Computed values

Within PET-MAD-S 1.6 (machine-learned potential), RbPb₂I₅ (space group I4/mcm) (+2.25% biaxial strain in the (110) plane) is found to have an average volume per atom of 42 Å3/atom.

PtNi₃GeSi₃ (space group Pm) was studied in PET-OMat-S (machine-learned potential), where its average volume per atom equals 13 Å3/atom.

Within PBE, CaMn₂PAs (space group P3m1) (at 2 GPa) is found to have an average volume per atom of 19 Å3/atom.

Within SevenNet-l3i5 (machine-learned potential), ordered Hf₀.₅Zr₀.₅ (space group R3̄m) is found to have an average volume per atom of 23 Å3/atom.

SnBi (space group Cmce) (-0.75% uniaxial strain along [010]) was studied in RPBE, where its average volume per atom equals 32 Å3/atom.

Within LDA, Sr₂PbTiO₆ (space group P4mm) (remark: doubtful: it relaxed to a cell whose proportions differ from the given one's by over 8%) is found to have an average volume per atom of 14 Å3/atom.

cubic KCdF₃ was studied in PET-OMat-S (machine-learned potential), where its average volume per atom equals 18 Å3/atom. In the lab, KCdF3 (Pnma) shows a volume of 16.13 Å³/atom (diffraction).

NiAuCu₂Sn₄ (space group P3m1) was studied in SevenNet-l3i5 (machine-learned potential), where its average volume per atom equals 20 Å3/atom.

CaWO₃ (space group Pm3̄m) (at 6 GPa) was studied in PBEsol, where its average volume per atom equals 12 Å3/atom.

SrHfO₃ (space group P4/mbm) was studied in PBE, where its average volume per atom equals 14 Å3/atom.

AuLi2AsTe4 (space group P-42m) (-1.6% biaxial strain in the (110) plane) was studied in PBE+D4, where its average volume per atom equals 29 Å3/atom.

Within LDA, O3-NaScO₂ is found to have an average volume per atom of 11 Å3/atom. As measured, it has a volume of 11.77 Å³/atom (diffraction).

Within r2SCAN, ordered In₀.₅Al₀.₅N (space group P6̄m2) is found to have an average volume per atom of 13 Å3/atom.

Within LDA, Cu₂GaAlTe₄ (space group I4̄) is found to have an average volume per atom of 27 Å3/atom.

Ru₃Co₂NiCu₂ (space group C222) was studied in PBEsol, where its average volume per atom equals 12 Å3/atom.

cubic Rb₂MnF₆ (+1.6% biaxial strain in the (111) plane) was studied in PBEsol, where its average volume per atom equals 17 Å3/atom. Measurements on unstrained Rb2MnF6 (Fm-3m) find a volume of 16.64 Å³/atom (diffraction).

ZrTa₂WN₄ (space group Cmmm) (at 3 GPa) was studied in PBE, where its average volume per atom equals 11 Å3/atom.

Y₂PCl₃ (space group P4/mmm) (+3% uniaxial strain along [110]) was studied in PET-MAD-S 1.6 (machine-learned potential), where its average volume per atom equals 28 Å3/atom.

KHgCl₃ (space group Pm3̄m) (at 0.5 GPa) was studied in PBE, where its average volume per atom equals 30 Å3/atom.

Within r2SCAN, rock-salt CaSe (space group Fm-3m) is found to have an average volume per atom of 26 Å3/atom.

MoCrS2Se2 (space group P3m1) (-1.2% biaxial strain in the (0001) plane) was studied in rev-vdW-DF2, where its average volume per atom equals 18 Å3/atom.

GdCo₄B₄ (space group P4₂/nmc) (+1.2% uniaxial strain along [110]) was studied in PBE, where its average volume per atom equals 10 Å3/atom.

ZnO was studied in PBE+D3(BJ), where its average volume per atom equals 12 Å3/atom. Experiment gives ZnO (P63mc) a volume of 11.90 Å³/atom (293 K, diffraction).

Within PBE, ordered Nb₀.₅Ta₀.₅C (space group R3̄m) is found to have an average volume per atom of 11 Å3/atom.